Be1 S1 Se1 Te1 Zn2 (space group C2) | HSE06 | theoretical smallest direct gap: 2.626 eV
C3 Nb1 Ta2 (space group Immm) | r2SCAN | energy of formation: -0.73 eV/atom
Se1 Sn6 Te5 (space group C2/m) | TASK (remark: doubtful: the gap is so narrow that the bands may be inverted) | hole mass (harmonic mean over directions): 0.027 m_e
CsKSe (space group P42/mmc) | MACE-MPA-0 (machine-learned potential) (remark: without LO-TO splitting) | top optical phonon: 127 cm-1
Ir1 P1 Te1 (space group P2$_{1}$3) | r2SCAN | mean electron mass: 0.70 m_e
Ag1 La1 Mg4 (space group P4/mmm) | PBEsol | lowest optical phonon at the zone centre (negative if imaginary): 63.81 cm⁻¹
Se5 Te3 Zr4 (space group Cm) | LDA (remark: doubtful: it includes the strain energy of another functional's geometry) | energy of mixing from ZrTe2 and ZrSe2 in the P-3m1 structure: 11.59 meV/atom
Pb1 Se4 Sr3 (space group P4/mmm), -1% equibiaxial strain in (001) | PBEsol | energy relative to the unstrained cell: 2.381 meV/atom | mean in-plane stress, positive in tension: -1.332 GPa
thortveitite-type In$_{2}$Si$_{2}$O$_{7}$ | r2SCAN | volume: 12.0 Å³/atom; vs expt.: volume = 11.89 Å³/atom (300 K, diffraction)
La2 Lu1 O6 Y1 (space group P2$_{1}$/c) | r2SCAN+D3(BJ)-ATM (remark: doubtful: it includes the strain energy of another functional's geometry) | energy of formation: -3.82 eV/atom
C1 Ge4 Si1 Sn2 (space group Pm) | PBEsol | Vickers hardness (empirical estimate): 4.334 GPa | longitudinal speed of sound in a polycrystal: 4.440 km/s | transverse speed of sound in a polycrystal: 2.300 km/s | elastic Debye temperature: 274.7 K
Mn1 Nb2 O6 (space group C2/m) | WC | theoretical band gap: 1.34 eV
Li2SiSe3 (space group Cc) | PBEsol | bulk modulus: 31 GPa
In1 Zr3 (space group Pm$\bar{3}$n) | TPSS | volume: 22.1 Å³/atom; vs expt.: In1 Zr3 (Pm-3m): volume = 22.18 Å³/atom (diffraction)
Sc2HfCu (space group P4/mmm), +1% uniaxial strain along [001] | BEEF-vdW | theoretical band gap: 0.00 eV
Ti2Ge3C5 (space group P3m1), on the lattice of Ti2Si3C5 | DD-r2SCANH | theoretical smallest direct gap: 2.219 eV
Au1 Cu2 S4 Sb1 (space group I$\bar{4}$2m), +1% uniaxial strain parallel to [001] | PBEsol+D3(BJ) | theoretical band gap: 0.00 eV
γ′-Ni$_{3}$Al (space group Pm$\bar{3}$m), uniaxial [001] strain of +2%, laterally clamped | r2SCAN | net moment: 0.22 μB/atom; vs expt.: unstrained Ni3Al (Pm-3m): net moment = 0.0563 μB/atom (at a low temperature)
Ag6 F8 Sr1 (space group R$\bar{3}$), +3% uniaxial strain parallel to [1$\bar{1}$00] | HSE06 | theoretical band gap: 2.28 eV
1T-HfS$_{2}$, +4.5% [1$\bar{1}$00]/[11$\bar{2}$0] shear strain | r2SCAN0 | theoretical band gap: 2.66 eV; vs expt.: unstrained HfS2 (P-3m1): band gap = 2.0 eV (indirect)
Pt1 Si2 (space group Pnnm) | MS-B86bl | density of states within about 0.2 eV of the Fermi level: 0.302 states/eV per atom
Cu1 Mo1 Pt1 Ta1 (space group Pmmm) | PBEsol | Poisson's ratio (Hill average): 0.343 | longitudinal speed of sound in a polycrystal: 4.885 km/s | transverse speed of sound in a polycrystal: 2.390 km/s | elastic Debye temperature: 326.0 K
Ag2 Se2 Sr1 (space group I4/mmm) | PBEsol | bulk modulus: 61 GPa
Au1 Cu1 La10 (space group I4/mmm) | AM05 | energy of formation: -0.10 eV/atom
F6 Fr3 Lu1 (space group I4/m) | PBEsol | volume: 23.8 Å³/atom
ZrO2 (space group P42/nmc), at 5 GPa | HSE06 | theoretical smallest direct gap: 5.841 eV; vs expt.: ZrO2 (tetragonal, P42/nmc): smallest direct gap = 5.87 eV (film, nanostructure, 5 nm layers in Al2O3 nanolaminate, Al2O3 absorption subtracted, optical transmission and reflection)
CaAcGaO4 (space group I4mm), on the lattice of SrAcGaO4 | PBEsol | lowest optical phonon at the zone centre (negative if imaginary): 30.49 cm⁻¹ | mean electronic relative permittivity: 4.482 | long-wavelength refractive index (mean over directions): 2.117 | birefringence (extraordinary less ordinary index): 0.011
C3 Hf1 Ta1 W1 (space group Imm2) | r2SCAN+SOC | volume: 11.2 Å³/atom
Ga3 Ge2 Ir1 Mg3 (space group P$\bar{6}$2m) | PBEsol | volume: 17.4 Å³/atom
TiSSe (space group P-3m1) | r2SCAN+D3(BJ) | lowest optical phonon at the zone centre (negative if imaginary): 32.21 cm⁻¹
BaMg2SeS2 (space group Immm), -1.5% uniaxial strain along [001] | optB88-vdW | volume: 24.7 Å³/atom
O4 Sc2 Zn1 (space group R3m) | rigid-ion Morse (force field) | lowest optical phonon at the zone centre (negative if imaginary): 117.6 cm⁻¹